{"formula": "D022 VAl3", "sg": "#139", "xc": "DFT (PBE)", "ΔHf [eV atom⁻¹]": -0.3, "measured": "formation enthalpy = -111 kJ/mol (at 298 K, by calorimetry)"}
{"formula": "Mo4SSe7", "sg": "#6", "case": "(001) biaxial strain, ε = -3%", "xc": "GFN1-xTB (tight binding)", "remark": "doubtful: it relaxed to a cell whose proportions differ from the given one's by over 8%", "mh* (harmonic average over directions) [m_e]": 1.641, "strain energy [meV/atom]": 18.38, "⟨σ∥⟩ (tension positive) [GPa]": -5.170}